With GGA-PBE, we obtain for HfRuSr2O6 in No. 123 a calculated band gap of 0.00 eV.
With WC, we obtain for CrFeO3 in R-3 (+2.4% uniaxial strain along [0001]) (remark: doubtful: the gap is so narrow that the bands may be crossed or inverted) a calculated band gap of 0.02 eV. In experiments on unstrained CrFeO3 (alloy, R-3c), the band gap is 1.67 eV (diffuse reflectance at room temperature).